Ba3La4O9 (space group R3) | HSE06 | computed E_g^dir 4.457 eV
cerium nitride (space group Fm-3m), +1% equibiaxial strain in (111) | LAK | atomic volume 16.8 Å³ per atom [measured: unstrained CeN (Fm-3m): volume 15.73 Å³/atom (diffraction)]
silicon carbide (space group P3m1), +2% [1-100] uniaxial strain | PBEsol | computed band-gap energy 1.49 eV [measured: unstrained SiC (8-layer polytype, P63mc): band gap 2.8 eV (optical)]
La5Lu3Sb8 (space group R-3m) | PBEsol | atomic volume 31.1 Å³ per atom
1T-titanium disulfide (space group P-3m1) | sX-LDA | computed E_g^dir 1.091 eV
Ti2Ag5 (space group R-3m), at a pressure of 12 GPa | PET-OMat-S (machine-learned potential) | atomic volume 16.0 Å³ per atom
manganese(II) perrhenate (space group P-3m1), +1% equibiaxial strain in (0001) | OFR2 (remark: not the ground state) | maximum atom-resolved spin moment 4.407 μB
Sc2Ti2O7 (space group Fd-3m), at a pressure of 8 GPa | OFR2 | atomic volume 10.2 Å³ per atom
AgAlGeO4 (space group I-4) | HSE06 | computed band-gap energy 2.34 eV
Pb3SiO (space group Pm-3m) | PBEsol | atomic volume 23.7 Å³ per atom
Hf3WCo2Ge3 (space group Amm2) | PBEsol | bulk modulus B_0 189 GPa
Cd6STe5 (space group C2/m) | MACE-MPA-0 (machine-learned potential) | lowest ω_opt(Γ) (< 0 if imaginary) -95.43 1/cm
RuFeCoGa (space group F-43m) | PBEsol | electronic DOS in a window of about ±0.4 eV centered on the Fermi energy 0.769 states/eV per atom | near-E_F spin polarization 24.45 % | maximum atom-resolved spin moment 2.789 μB
YRu3AlSn (space group P63/mmc), +3.6% equibiaxial strain in (0001) | PBEsol+DMFT | largest screened d-shell local moment in the paramagnetic phase 0.296 μB | largest instantaneous d-shell magnetic moment 1.512 μB | m*/m_band 1.369
Hf3Ru4Zn (space group R-3m), +1% equibiaxial strain in (0001) | PBEsol | atomic volume 15.9 Å³ per atom
Ba3GeO (space group Pm-3m) | PBEsol | atomic volume 30.4 Å³ per atom
ordered In0.5Sc0.5N (space group P3m1) | N12 | conduction-band effective mass 0.15 m0
NaIBr2 (space group R-3m) | r²SCAN | conduction-band effective mass 0.44 m0
Sn4GeTe5 (space group R-3m) | PBEsol | atomic volume 30.0 Å³ per atom
La3Al15Si5O37 (space group Cc) | HSE06 | computed band-gap energy 6.10 eV
HfSi4C4Sn (space group Cm), -1.5% equibiaxial strain in (001) | r²SCAN | atomic volume 13.6 Å³ per atom
WSeTe (space group P1) | r2SCAN+D3(BJ) (remark: doubtful: it includes the strain energy of another functional's geometry) | formation energy from the elements -0.30 eV/atom
BaSnAs (space group P21/m) | r²SCAN | ρ_calc 5.586 g/cm^3 | mean distance to the closest neighbouring atom 3.003 angstrom | lattice parameter a 4.462 angstrom | lattice parameter b 4.306 angstrom | lattice parameter c 10.48 angstrom | β angle of the conventional unit cell 102.3 °
Zr2Sn (space group I4/mmm) | PET-MAD-S 1.6 (machine-learned potential) | atomic volume 23.1 Å³ per atom
ordered Ba0.75Ca0.25S (space group P4/mmm) | r²SCAN | shear modulus (VRH average) 27.66 GPa | Young's modulus (Voigt–Reuss–Hill average) 69.31 GPa | elastic modulus C11 81.29 GPa | elastic modulus C12 40.43 GPa | elastic modulus C13 18.40 GPa
TaVCo2 (space group P21/m) | PET-MAD-S 1.6 (machine-learned potential) | atomic volume 13.0 Å³ per atom
Nb2WMo4 (space group Fmm2), +3.6% [010] uniaxial strain | r²SCAN | atomic volume 16.5 Å³ per atom
HfTiMo2O10 (space group P-1) | r2SCAN+D3(BJ) | formation energy from the elements -2.64 eV/atom
In2GaBP4 (space group I-42m) | PBEsol | formation energy from the elements -0.15 eV/atom
Ge2Sn3C3 (space group Pm) | PET-OMAD-S (machine-learned potential) | atomic volume 17.6 Å³ per atom
Ge3Si6C (space group Imm2) | PET-OMAD-S (machine-learned potential) | bulk modulus B_0 94 GPa
Ti3Co5Al4 (space group Pmm2), +3% biaxial strain in the (010) plane | PET-OMat-S (machine-learned potential) | strain energy per atom 15.93 meV atom⁻¹ | mean in-plane stress σ_∥ (positive = tensile) 5.925 GPa